{"formula": "ZrPtIn", "sg": "P63/mmc", "xc": "PET-OMAD-S (machine-learned potential)", "atomic volume [Å³/atom]": 19}
{"formula": "BaPdSiGe2", "sg": "Fmm2", "xc": "DFT-PBEsol", "atomic volume [Å³/atom]": 20}
{"formula": "Ba3InN", "sg": "Pm-3m", "xc": "DFT-PBEsol", "atomic volume [Å³/atom]": 33}
{"formula": "LaZrSi", "sg": "P4/nmm", "xc": "optB86b-vdW", "atomic volume [Å³/atom]": 24}
{"formula": "C11b Zr2Pd", "xc": "vdW-DF-cx", "atomic volume [Å³/atom]": 20, "lab value": "volume = 19.87 Å³/atom (diffraction)"}
{"formula": "wurtzite ZnTe", "xc": "PBEsol+D3", "atomic volume [Å³/atom]": 27, "lab value": "volume = 27.59 Å³/atom (diffraction)"}
{"formula": "Nb2SiSb3", "sg": "P-4m2", "xc": "MS2", "atomic volume [Å³/atom]": 20}
{"formula": "SrMgZnGa2", "sg": "I-4m2", "xc": "PET-MAD-S 1.6 (machine-learned potential)", "atomic volume [Å³/atom]": 22}
{"formula": "RbTaSBr4", "sg": "C2", "xc": "optB88-vdW", "atomic volume [Å³/atom]": 31}
{"formula": "Cu2HgPbS4", "sg": "I-42m", "xc": "r2SCAN+rVV10", "atomic volume [Å³/atom]": 22}
{"formula": "RbCsPtF6", "sg": "P312", "xc": "DFT-PBEsol", "atomic volume [Å³/atom]": 22}
{"formula": "Sc2OSeF2", "sg": "R-3m", "xc": "DFT-PBEsol", "atomic volume [Å³/atom]": 13}
{"formula": "Ti10PbSi", "sg": "C2/m", "xc": "PET-OMAD-S (machine-learned potential)", "atomic volume [Å³/atom]": 17}
{"formula": "Ba4Ge3O10", "sg": "I4/mmm", "case": "uniaxially strained by -0.75% along [110]", "xc": "DFT-PBEsol", "atomic volume [Å³/atom]": 13}
{"formula": "Na2CaSnSTe3", "sg": "Cm", "xc": "DFT-r2SCAN", "atomic volume [Å³/atom]": 37}
{"formula": "Cd3Hg2Zn3S8", "sg": "P3m1", "case": "1.5 GPa", "xc": "r2SCAN+SOC", "atomic volume [Å³/atom]": 23}